Calculated properties

Q: What does Stillinger-Weber (force field) give for Cd5 S1 Se6 Zn2 in R3m, #160 (remark: without LO-TO splitting)?
A: The highest Γ-point phonon frequency is 365 cm-1.

Task: estimate the DFT-LDA result for LiF in Fm-3m (+1.6% uniaxial strain along [001]) (remark: without LO-TO splitting).
Answer: highest Γ-point phonon frequency 364 cm-1
In the lab, unstrained LiF (Fm-3m) shows a highest zone-centre phonon of 305.2 cm⁻¹.

Q: What does PET-OMat-S (machine-learned potential) give for Al1 Ga1 In1 Sb3 in P3m1, #156 (remark: without LO-TO splitting)?
A: The highest Γ-point phonon frequency is 303 cm-1.

Task: estimate the GGA-PBEsol result for GaAl4P5 in Imm2 (remark: without LO-TO splitting).
Answer: highest Γ-point phonon frequency 447 cm-1